Calculated properties

Al3InS6 (aluminum indium sulfide) in Cm
functional: hybrid DFT (HSE06)
calculated bandgap: 3.41 eV

VPb2Br6 in C2/m, on the lattice of VPb2I6
functional: rMS-RPBEl
largest local spin magnetic moment μ_spin: 2.691 μB

CdHgSTe in R3m, biaxial ε_∥ = -2.4%, (10-10) plane
functional: DFT (r2SCAN)
energy difference ΔE with respect to the unstrained lattice: 6.972 meV per atom
⟨σ_∥⟩ (tension positive): -1.561 GPa

Cd2Hg2SeTe3 in Pmm2
functional: MS2
remark: doubtful: it includes the strain energy of another functional's geometry
ΔH_f: -0.31 eV atom⁻¹

V6RhSi (vanadium rhodium silicide) in Pm-3
functional: DFT (r2SCAN)
density: 6.904 g/cc
mean nearest-neighbour distance: 2.417 Å
a-axis lattice constant: 4.718 Å
Rh-site bond length averaged over the 12 nearest neighbours: 2.641 Å

V2TiSiC4 in P3m1, +1.5% uniaxial strain along [0001]
functional: hybrid DFT (HSE06)
average volume per atom: 11.4 A^3/atom

SnGe3O4 in Pm
functional: mTASK
calculated minimum direct energy gap: 2.509 eV

La4Se5S in Pm
functional: hybrid DFT (HSE06)
lowest Γ-point phonon frequency excluding acoustic modes (imaginary reported as negative): 54.93 cm^-1

BaPd2Au4 in I4/mmm
functional: PET-MAD-S 1.6 (machine-learned potential)
lowest Γ-point phonon frequency excluding acoustic modes (imaginary reported as negative): 43.37 cm^-1

Ba2Au3Ga in Pmm2
functional: hybrid DFT (HSE06)
remark: without LO-TO splitting
maximum zone-center phonon frequency (no LO-TO splitting): 167 cm^-1

HfZrNbTe6 (hafnium zirconium niobium telluride) in P3m1, biaxial ε_∥ = -1.6%, (0001) plane
functional: r²SCAN+rVV10
a-axis lattice constant: 3.820 Å
c: 20.51 Å
density: 7.228 g/cc
mean nearest-neighbour distance: 2.852 Å
smallest first-neighbour distance of zirconium: 2.878 Å
largest Zr–ligand distance in the first coordination shell: 2.879 Å

intermetallic Ta2Nb3W in R-3m
functional: PET-OMat-S (machine-learned potential)
ΔH_f: 0.10 eV atom⁻¹

intermetallic Cu3Cd in Pm-3m, in the unit cell of Au3Cd
functional: N12-SX
DOS near E_F (about ±0.2 eV): 0.256 states/eV per atom

CoGe2 (cobalt germanide) in C2/m
functional: BLYP
remark: doubtful: it includes the strain energy of another functional's geometry
ΔH_f: 0.16 eV atom⁻¹

Na2AgAsSe4 in I-4, in the unit cell of Na2AgAsS4
functional: DFT (r2SCAN)
remark: doubtful
average electronic part of the relative permittivity: 7.456
n_avg (long-wavelength limit, mean over directions): 2.731

VPdSi2 (vanadium palladium silicide) in P4/mmm
functional: DFT-PBEsol
average volume per atom: 13.1 A^3/atom

CsAsS2 in Cm
functional: hybrid DFT (HSE06)
calculated bandgap: 1.40 eV

ScYO3 (scandium yttrium oxide) in R-3
functional: hybrid DFT (HSE06)
calculated bandgap: 6.21 eV
measured: ScYO3 (phase not stated): band gap 5.8 eV (film, co-sputtered on Ge)

CaCdGe (calcium cadmium germanide) in P4/nmm
functional: DFT (LDA)
DOS near E_F (about ±0.4 eV): 0.254 states/eV per atom

NaGaSi (sodium gallium silicide) in P6_3/mmc
functional: PET-MAD-S 1.6 (machine-learned potential)
ΔH_f: -0.15 eV atom⁻¹

intermetallic Ta3W2Mo in P4/mmm
functional: SG4
average volume per atom: 16.5 A^3/atom

SrAl2Te2Se2 in Pnc2
functional: LC-ωPBE
remark: doubtful: it includes the strain energy of another functional's geometry
SrAl2Te4–SrAl2Se4 mixing energy (P4/nbm endmembers as reference): 21.57 meV per atom

Cd3GeN in Pm-3m
functional: DFT (LDA)
ΔH_f: 0.48 eV atom⁻¹

intermetallic Cu8PdPt in P4/m
functional: DFT (LDA)
remark: doubtful
DOS near E_F (about ±0.2 eV): 0.391 states/eV per atom

K2Na2SSe in P4mm
functional: MS2
strong-absorption edge at α = 10 × 10⁴ cm⁻¹: 3.965 eV
R at 589 nm: 11.32 %
589 nm refractive index: 2.014
extinction coefficient κ (λ = 589 nm): 0.000
193 nm refractive index: 1.641
extinction coefficient κ (λ = 193 nm): 1.354

KHS in P2_1/m
functional: DFT (r2SCAN)
a-axis lattice constant: 4.353 Å
b-axis length: 4.930 Å
c: 6.588 Å
density: 1.726 g/cc
mean nearest-neighbour distance: 1.874 Å
β (conventional cell): 100.8 deg
measured: a = 4.306, b = 4.91, c = 6.538 Å (4 K, neutron powder diffraction, on the paper's own axes); KHS (trigonal, R-3m): density 1.7 g/cm³

BaSeBr in Immm
functional: DFT-PBEsol
elastic Debye temperature θ_D: 115.5 K

NbPd2 in Immm, -3% biaxial strain in the (100) plane
functional: hybrid DFT (HSE06)
lowest Γ-point phonon frequency excluding acoustic modes (imaginary reported as negative): 145.8 cm^-1

YTaN2 (yttrium tantalum nitride) in P6_3/mmc
functional: MACE-MPA-0 (machine-learned potential)
elastic stiffness constant C44: 146.1 GPa
polycrystalline Poisson's ratio ν (Hill average): 0.259
longitudinal wave speed c_L in a polycrystal: 6.769 km/s
v_t (polycrystal): 3.858 km/s
elastic Debye temperature θ_D: 557.7 K

Cd5SSe3Te in R3m, at 8 GPa
functional: HSEsol
calculated minimum direct energy gap: 0.932 eV

Cu3AsSe3S in R3m, at 2 GPa
functional: DFT (r2SCAN)
volumetric strain: -2.627 %

HfZrO4 in Cmmm, at 6 GPa
functional: revM06
calculated bandgap: 7.50 eV